DFT results

Within HSE06, NaSe2 (I-42d) is found to have a theoretical band-gap energy of 2.08 eV.

Within HSE06, WC-type ZrSe (P-6m2) is found to have a theoretical band-gap energy of 0.00 eV.

Within r²SCAN+rVV10, Pa3K5Se8 (R-3m) is found to have a theoretical band-gap energy of 0.30 eV.

Within HSE06, MnFe5P6O24 (P1) is found to have a theoretical band-gap energy of 2.37 eV.

Within HSE06, ZnCu2O4 (P-1) is found to have a theoretical band-gap energy of 1.77 eV.

Y3SeBr7 (P3m1) was studied in HSE06, where its theoretical band-gap energy equals 4.02 eV.

C9H13CuN4S4 (P-1) was studied in HSE06, where its theoretical band-gap energy equals 1.43 eV.

Measurements on Al2Fe3Si3 (P-1) find a band gap of 0.18 eV (polycrystal, Arrhenius plot of resistivity). Within r2SCAN, Al2Fe3Si3 (P-1) is found to have a theoretical band-gap energy of 0.41 eV.

Within r2SCAN, ordered Ag3Ga0.5Al0.5 (R-3) is found to have a theoretical band-gap energy of 0.00 eV.

Tl2U3SbO12 (C2/m) was studied in r²SCAN+U, where its theoretical band-gap energy equals 1.49 eV.

Within r2SCAN, Ag2BaGe2 (I4/mmm) is found to have a theoretical band-gap energy of 0.00 eV.

YSnSe (P4/nmm) was studied in HSE06, where its theoretical band-gap energy equals 0.00 eV.

Within HSE06, ordered LaSb0.2P0.8 (C2/m) is found to have a theoretical band-gap energy of 0.00 eV.

Within r2SCAN, InPd2BaSb (P4/nmm) is found to have a theoretical band-gap energy of 0.00 eV.

Within r2SCAN, Zn2Cu9Ge (P4/mmm) is found to have a theoretical band-gap energy of 0.00 eV.

Within r2SCAN, FeZr6Sb2 (P-62m) is found to have a theoretical band-gap energy of 0.00 eV.

Within HSE06, RhNi2Te4 (Imma) is found to have a theoretical band-gap energy of 0.00 eV.

Within HSE06, GeO (Pca21) is found to have a theoretical band-gap energy of 2.71 eV.

Within HSE06, C9H11NOS (P-1) is found to have a theoretical band-gap energy of 3.94 eV.

K2NiF4-type ZnRb2F4 was studied in HSE06, where its theoretical band-gap energy equals 6.80 eV.

Within r2SCAN, GaCo2 (Pnma) is found to have a theoretical band-gap energy of 0.00 eV.

Within r2SCAN, AlPtCoMn (F-43m) is found to have a theoretical band-gap energy of 0.00 eV.

Within r2SCAN, InAuMg (F-43m) is found to have a theoretical band-gap energy of 0.00 eV.

Within HSE06, CsRbPdBr4 (Pmmm) is found to have a theoretical band-gap energy of 2.72 eV.

In the lab, AgGaO2 (R-3m) shows a band gap of 2.5 eV (3-layer polytype, powder, diffuse reflectance). alpha-AgGaO2 (R-3m) was studied in GW (G0W0@r²SCAN), where its theoretical band-gap energy equals 2.13 eV.

SnHg3Te2F6 (C2/m) was studied in HSE06, where its theoretical band-gap energy equals 3.16 eV.

Within HSE06, BiInPt2Hf2 (I-42d) is found to have a theoretical band-gap energy of 1.05 eV.

UCr2Se6 (C2/m) was studied in HSE06, where its theoretical band-gap energy equals 0.00 eV.

Within r2SCAN, ErPm2Rb3O6 (C2/m) (remark: 4f levels left out) is found to have a theoretical band-gap energy of 3.94 eV.

FeVB4 (P6/mmm) was studied in r2SCAN, where its theoretical band-gap energy equals 0.00 eV.

LiBaLuSe3 (Cmcm) was studied in r²SCAN+rVV10, where its theoretical band-gap energy equals 1.79 eV.

FeCrCaP2 (I-4m2) was studied in HSE06, where its theoretical band-gap energy equals 0.00 eV.